RbZn<sub>2</sub>(SeO<sub>3</sub>)<sub>2</sub>(OH) (P-1, triclinic); r²SCAN; formation energy: -1.33 eV/atom
Rh<sub>4</sub>Zn<sub>3</sub>Ga (P4/mmm, tetragonal); r²SCAN; formation energy: -0.57 eV/atom
BaSeO3 (P21/m); r²SCAN; formation energy: -2.06 eV/atom [experiment: formation enthalpy = -1041 kJ/mol]
Sc2PTe2 (R-3m); r²SCAN+rVV10; formation energy: -1.29 eV/atom
Sr<sub>3</sub>N (P6<sub>3</sub>/mcm, hexagonal); r²SCAN+rVV10; formation energy: -0.52 eV/atom
Zr<sub>2</sub>Ni<sub>3</sub>Si<sub>4</sub> (Cmce, orthorhombic); r²SCAN; formation energy: -0.81 eV/atom
CrCo<sub>3</sub> (Pmmn, orthorhombic); r²SCAN; formation energy: 0.16 eV/atom
BaY<sub>5</sub>Zn<sub>6</sub> (Cmmm, orthorhombic); r²SCAN; formation energy: -0.28 eV/atom
Sc8SiTe4Se3 (R-3m); r²SCAN; formation energy: -1.47 eV/atom
Y<sub>6</sub>InSi<sub>2</sub>Te<sub>3</sub> (C2/m, monoclinic); r²SCAN+rVV10; formation energy: -1.20 eV/atom
C<sub>14</sub>H<sub>8</sub>N<sub>2</sub>O<sub>6</sub>U (P-1, triclinic); r²SCAN+rVV10; formation energy: -0.54 eV/atom
Nb<sub>2</sub>Al (P4<sub>2</sub>/mnm, tetragonal); r²SCAN; formation energy: -0.35 eV/atom
Pr3Pt2 (R-3); r²SCAN; formation energy: -0.99 eV/atom
EuNi<sub>5</sub> (P6/mmm, hexagonal); r²SCAN; formation energy: -0.12 eV/atom
RbFeCoAs<sub>2</sub> (I-4m2, tetragonal); r²SCAN; formation energy: -0.36 eV/atom
La<sub>2</sub>Pt<sub>3</sub>GaSn<sub>4</sub> (P-4m2, tetragonal); r²SCAN; formation energy: -0.88 eV/atom
Ru<sub>2</sub>PdPt<sub>8</sub> (C2/m, monoclinic); r²SCAN; formation energy: -0.01 eV/atom
InMoOF<sub>2</sub> (P4/mmm, tetragonal); r²SCAN+U; formation energy: -1.91 eV/atom
Rb<sub>4</sub>Pu<sub>3</sub>HfTe<sub>8</sub> (R-3m, rhombohedral); r²SCAN+rVV10; formation energy: -1.36 eV/atom
K<sub>3</sub>CuF<sub>6</sub> (P-1, triclinic); r²SCAN; formation energy: -2.57 eV/atom
Cs4Ca3F10 (I4/mmm); r²SCAN; formation energy: -3.64 eV/atom
Rb<sub>2</sub>SrCuCl<sub>5</sub> (Cmc2<sub>1</sub>, orthorhombic); r²SCAN+rVV10; formation energy: -2.12 eV/atom
Mo6Fe7 (R-3m); r²SCAN; formation energy: 0.13 eV/atom
Zn<sub>2</sub>(BO<sub>3</sub>)Cl (R-3c, rhombohedral); r²SCAN; formation energy: -1.94 eV/atom